Within PBEsol, InScAl2O6 (indium scandium aluminum oxide) in No. 121 is found to have a directional harmonic mean hole mass ⟨1/mh*⟩⁻¹ of 0.957 m0.
W2TiVO8 (tungsten titanium vanadium oxide) in No. 47 (+5.4% shear strain between [010] and [001]) was studied in PBE, where its mean NN distance equals 1.983 angstrom, its minimum distance from V to its nearest neighbors equals 1.987 angstrom and its maximum first-shell bond length around vanadium equals 1.997 angstrom.
BaSrHfNbO6 in F-43m was studied in PBE, where its D(E) averaged from about 0.2 eV below to about 0.2 eV above EF equals 0.228 states/eV per atom.
ordered InP0.75As0.25 in No. 8 was studied in SevenNet-0 (machine-learned potential), where its compression modulus equals 54 GPa.
Within PET-OMAD-S (machine-learned potential), Cu6GaSn in Pmm2 (-0.8% biaxial strain in the (001) plane) is found to have an atomic volume of 12.8 Å^3/atom.
As measured, unstrained BaTiO3 (Pm-3m) has a volume of 12.86 Å³/atom (diffraction). cubic perovskite BaTiO3 (+1.6% biaxial strain in the (001) plane) was studied in PBE, where its atomic volume equals 13.4 Å^3/atom.
A two-dimensional (2D) nanosheet of WTe2 (tungsten telluride) (on the lattice of SnTe2) was studied in PW91 (remark: doubtful: the average over energy may be far from the value at the Fermi level itself, and can even change the other way), where its D(E) averaged from about 0.2 eV below to about 0.2 eV above EF equals 1.009 states/eV per atom.
Within optB88-vdW, NbSTe in P-6m2 is found to have a D(E) averaged from about 0.2 eV below to about 0.2 eV above EF of 1.158 states/eV per atom.
the Ir-Cu-Al compound IrCu3Al8 in No. 5 was studied in PBE, where its atomic volume equals 15.2 Å^3/atom.
Within PBEsol, ordered Si0.75Ge0.25O2 in No. 148 (+1.5% biaxial strain in the (0001) plane) is found to have a lattice constant a of 6.564 angstrom, a c-axis lattice parameter of 7.552 angstrom, a theoretical density of 5.037 g/cm3, a mean NN distance of 1.820 angstrom, a minimum distance from Si to its nearest neighbors of 1.787 angstrom and a maximum first-shell bond length around silicon of 1.895 angstrom.
When SrPSe3 (P21/c) is measured, the volume is 26.68 Å³/atom (diffraction). Within PET-MAD-S 1.6 (machine-learned potential), SrPSe3 in No. 14 is found to have an atomic volume of 27.3 Å^3/atom.
HfMoN2 (hafnium molybdenum nitride) in No. 187 (+0.5% biaxial strain in the (11-20) plane) was studied in RPBE, where its D(E) averaged from about 0.2 eV below to about 0.2 eV above EF equals 0.644 states/eV per atom, its strain energy equals 0.811 meV per atom and its mean in-plane stress σ∥ (positive = tensile) equals 2.360 GPa.